Computed values

Task: estimate the HSEsol result for alpha-manganese sulfate (AFM, alternating (001) planes).
Answer: calculated minimum direct band gap 6.074 eV and maximum atom-resolved spin moment 4.610 μB
In experiments on MnSO4 (Cmcm), the ordered moment is 4.8 μB (for Mn, 4.2 K, neutron powder diffraction).

Q: What does PW91 give for InAlSb2 in R3m (remark: doubtful: the gap is so narrow that the bands may be inverted)?
A: The conduction-band effective mass is 0.02 m₀.

Q: What does DFT-PBEsol give for LiCaSb in P4/nmm (+2% biaxial strain parallel to (001))?
A: The calculated minimum direct band gap is 0.815 eV.

Task: estimate the PET-MAD-S 1.6 (machine-learned potential) result for tetragonal strontium molybdate (under uniaxial strain of +1% in the [001] direction).
Answer: cell volume per atom 15 A^3/atom
Experiment gives unstrained SrMoO4 (I41/a) a volume of 14.59 Å³/atom (diffraction).

Task: estimate the GFN1-xTB (tight binding) result for titanium dioxide in P3221 (-1.6% biaxial strain parallel to (0001)).
Answer: E_strained − E_unstrained 1.647 meV/atom and mean in-plane normal stress in the tension-positive convention -0.969 GPa

Q: What does DFT-PBE give for ZrSi3O8 in C2/m?
A: The cell volume per atom is 9 A^3/atom.

Q: What does PBE+D3(BJ) give for 2H-silicon carbide in P63mc (initial structure: wurtzite) (remark: doubtful: it includes the strain energy of another functional's geometry)?
A: The formation energy per atom is -0.3 eV atom⁻¹.
Measurements on SiC (3C, F-43m) find a formation enthalpy of -62.7 kJ/mol (298 K).

Task: estimate the GFN1-xTB (tight binding) result for wurtzite BAs in P63mc.
Answer: energy relative to zinc blende 16.85 meV/atom